Y4MnFe3O12 (space group Pc) by r2SCAN -> shear modulus of elasticity 84 GPa, elastic modulus (E) 219 GPa
Be2W2C3 (space group R-3m, rhombohedral) by r2SCAN -> shear modulus of elasticity 279.3 GPa, elastic modulus (E) 651 GPa
Tc3GaO12 (space group R3, rhombohedral), no spin by r2SCAN -> shear modulus of elasticity 52.4 GPa, elastic modulus (E) 124 GPa
magnesium tellurite (space group Pbca, orthorhombic) by r²SCAN+rVV10 -> shear modulus of elasticity 32 GPa, elastic modulus (E) 82 GPa
Cd5Hg3Tl2Te9 (space group Cm, monoclinic) by r²SCAN+rVV10 -> shear modulus of elasticity 12 GPa, elastic modulus (E) 32 GPa
barium carbonate (space group Cmcm, orthorhombic) by r2SCAN -> shear modulus of elasticity 19 GPa, elastic modulus (E) 51 GPa
Be4LiP3 (space group Cm, monoclinic) by r2SCAN -> shear modulus of elasticity 48 GPa, elastic modulus (E) 121 GPa
V2CrO2F4 (space group Pmn21, orthorhombic) by r²SCAN+U -> shear modulus of elasticity 59 GPa, elastic modulus (E) 156 GPa
MoCuGeP3 (space group P3m1) by r²SCAN+rVV10 -> shear modulus of elasticity 59 GPa, elastic modulus (E) 152 GPa
V2GeAs (space group P21/m, monoclinic) by r2SCAN -> shear modulus of elasticity 74 GPa, elastic modulus (E) 174 GPa
Fe4Mo3O15 (space group P3) by r²SCAN+U -> shear modulus of elasticity 17 GPa, elastic modulus (E) 45 GPa
Mn23Be6 (space group R3m) by r2SCAN -> shear modulus of elasticity 69 GPa, elastic modulus (E) 162 GPa
Heusler GaPd2Sc by r2SCAN -> shear modulus of elasticity 35.3 GPa, elastic modulus (E) 98 GPa
AuLiTe (space group F-43m, cubic) by r²SCAN+rVV10 -> shear modulus of elasticity 21 GPa, elastic modulus (E) 56 GPa
Sn2ZrO6 (space group P-31m, trigonal) by r2SCAN -> shear modulus of elasticity 102 GPa, elastic modulus (E) 261 GPa
Mn3Ti3C (space group Fd-3m, cubic) by PBEsol -> shear modulus of elasticity 102 GPa, elastic modulus (E) 265 GPa
BeV12Nb4SiB8 (space group P4/mcc, tetragonal) by r2SCAN -> shear modulus of elasticity 174 GPa, elastic modulus (E) 417 GPa
Bi2Pb2Pd5CoSe4 (space group C2, monoclinic) by r2SCAN -> shear modulus of elasticity 16 GPa, elastic modulus (E) 43 GPa
Cr2Si5O12 (space group P-1) by r²SCAN+U -> shear modulus of elasticity 38 GPa, elastic modulus (E) 90 GPa
Zr3Ti3MnSb2 (space group P-62m) by r2SCAN -> shear modulus of elasticity 63 GPa, elastic modulus (E) 159 GPa
NiCo (space group P-6m2, hexagonal) by r2SCAN -> shear modulus of elasticity 103 GPa, elastic modulus (E) 268 GPa [lab value: NiCo (fcc, Fm-3m): shear modulus = 69.6 GPa, Young's modulus = 183.4 GPa (tensile test)]
Ti5N4 (space group I4/m), no spin by r2SCAN -> shear modulus of elasticity 141 GPa, elastic modulus (E) 353 GPa [lab value: TiN0.8 (alloy, Fm-3m): Young's modulus = 408 GPa (film, 298 K, approximate composition, 5 um magnetron-sputtered coating on steel, nanoindentation)]
Mn2NbSi (space group Fm-3m) by r2SCAN -> shear modulus of elasticity 49 GPa, elastic modulus (E) 131 GPa
Ti5Si4 (space group P41212) by r2SCAN -> shear modulus of elasticity 102 GPa, elastic modulus (E) 250 GPa [lab value: Young's modulus = 241 GPa (polycrystal, nanoindentation at 50 mN)]